Calculated properties

PET-OMAD-S (machine-learned potential) gives Sn3C2Ge [P3m1] (remark: without LO-TO splitting) a top optical phonon of 565 cm-1.

PET-MAD-S 1.6 (machine-learned potential) predicts that NaCuHfN2 [P-4m2] (remark: without LO-TO splitting) has a top optical phonon of 530 cm-1.

PBEsol gives AgAlSeS [I212121, no. 24] (remark: without LO-TO splitting) a top optical phonon of 421 cm-1.

PET-MAD-S 1.6 (machine-learned potential) predicts that wurtzite zinc telluride (remark: without LO-TO splitting) has a top optical phonon of 180 cm-1. When ZnTe (F-43m) is measured, the highest zone-centre phonon is 176.8 cm⁻¹ (inelastic neutron scattering at room temperature).

PBE gives LiMg2Pt [Fm-3m, no. 225] (+1% (001) biaxial strain) (remark: without LO-TO splitting) a top optical phonon of 373 cm-1.

PET-OMAD-S (machine-learned potential) gives Cd2ZnSeTe2 [P3m1, no. 156] (remark: without LO-TO splitting) a top optical phonon of 189 cm-1.

WC predicts that Ga2PN [P-4m2, no. 115] (2 GPa) (remark: without LO-TO splitting) has a top optical phonon of 500 cm-1.

SevenNet-l3i5 (machine-learned potential) predicts that Al3BiAs2O12 [C2] (remark: without LO-TO splitting) has a top optical phonon of 945 cm-1.